Computed values

PBEsol predicts that Al<sub>6</sub>WNb (space group P4/mmm, #123) has a bulk modulus of 143 GPa.

PET-OMAD-S (machine-learned potential) predicts that Sc<sub>4</sub>YN<sub>5</sub> (space group Immm, #71) has a bulk modulus of 193 GPa.

EAM (force field) predicts that Al<sub>5</sub>AuW<sub>2</sub> (space group P4/mmm, #123) has a bulk modulus of 111 GPa.

MACE-MPA-0 (machine-learned potential) predicts that ZrCdO<sub>3</sub> (space group R3c, #161) has a bulk modulus of 159 GPa.

PET-OMat-S (machine-learned potential) gives calcite-type InBO<sub>3</sub> a bulk modulus of 149 GPa. In the lab, it shows a bulk modulus of 158 GPa (synchrotron powder XRD in a diamond anvil cell at room temperature).

PBE predicts that cadmium carbonate (space group R-3c) (fixed MnCO3 cell) has a bulk modulus of 165 GPa. Experimentally, unstrained CdCO3 (R-3c) has a bulk modulus of 97 GPa.

PBE gives cubic perovskite BaRuO3 (space group Pm-3m) a bulk modulus of 148 GPa.

PET-OMat-S (machine-learned potential) gives CoPt2Si6 (space group P-3m1) a bulk modulus of 150 GPa.